Calculated properties

At the PBEsol level, L12 Fe3Pt(111) (space group Pm-3m) (8.5 Å thin film) shows an E_surf of 2.25 J m⁻².
According to PBEsol, the (11-20) surface of Li2TaNbO6 (space group R-3) (7.7 Å film) has a mean nearest-neighbour (NN) spacing of 1.921 Å, a slab thickness between the outermost nuclei of 7.328 Å and a minimum interatomic distance of 1.771 Å.
According to PBEsol, palladium(II) selenide (space group P63/mmc) has a unit-cell parameter a of 3.821 Å, a length of lattice vector c of 5.642 Å, a calculated density of 8.632 g/cc, a mean nearest-neighbour (NN) spacing of 2.618 Å and a minimum interatomic distance of 2.618 Å. In experiments on PdSe (P42/m), the density is 7.8 g/cm³.
According to PBEsol, the Mo_Zr defect in C15 ZrZn2 (space group Fd-3m) (site fraction 1/8) has a unit-cell parameter a of 7.234 Å, a doped-site bond distance d_avg, averaged over the 16 nearest neighbours of 2.985 Å and a volumetric strain based on volume per atom of -2.119 %.
At the r2SCAN level, pyrite-type magnesium ditelluride shows an electron effective mass of 0.51 mₑ.
At the PBEsol level, the (100) surface of BSbO4 (space group I-4) (9.6 Å film) shows an E_surf of 1.13 J m⁻².
According to PET-OMat-S (machine-learned potential), hcp lanthanum(10-10) (9.5 Å thin film) has an E_surf of 0.62 J m⁻².
At the r2SCAN level, a two-dimensional crystal of MnSb2F12 shows an E_vac − E_CBM of 5.64 eV.
According to PBEsol, the As_Se defect in a sheet of tungsten sulfoselenide (As doping level: 8.33%) has a thickness between the outermost atoms of 3.344 Å, a doped-site bond distance d_avg, averaged over the 3 nearest neighbours of 2.558 Å and a ΔA_atom/A_atom of -0.142 %.
At the PBEsol level, Te2GeO6(010) (space group P21/c) (6.9 Å thin film) shows an ionization potential (IP) of 6.66 eV.
At the SCAN level, the neutral Cu_i defect in beta-magnesium silicide (in the silicon-rich limit, using a cell of 24 atoms) shows a formation energy of 0.98 eV.
At the PBEsol level, a neutral Sb-on-Cu antisite in SrCuSb (space group P63/mmc) (24-atom cell) shows a mean density of states in a window of roughly ±0.4 eV centred on EF of 0.160 states/eV per atom.
According to PBE+D3(BJ), rhombohedral Sb (space group R-3m) has a V/N of 29.8 Å^3/atom. Measurements on it find a volume of 29.99 Å³/atom (78 K, diffraction).
At the r2SCAN level, a neutral S vacancy in Mg2Cd2STe3 (space group Pmm2) (32-atom cell) shows a mean outward relaxation of the nearest neighbours around the defect of -0.217 Å and a maximum host-atom displacement of 0.762 Å.
According to PBEsol, In3PAs2(11-20) (space group P3m1) (8.5 Å thin film) has a mean nearest-neighbour (NN) spacing of 2.570 Å, a slab thickness between the outermost nuclei of 7.057 Å and a minimum interatomic distance of 2.515 Å.
According to PBE+D3(BJ), a two-dimensional crystal of tetragonal bismuth oxide iodide (3-layer-thick film) has an E_vac − E_CBM of 4.72 eV.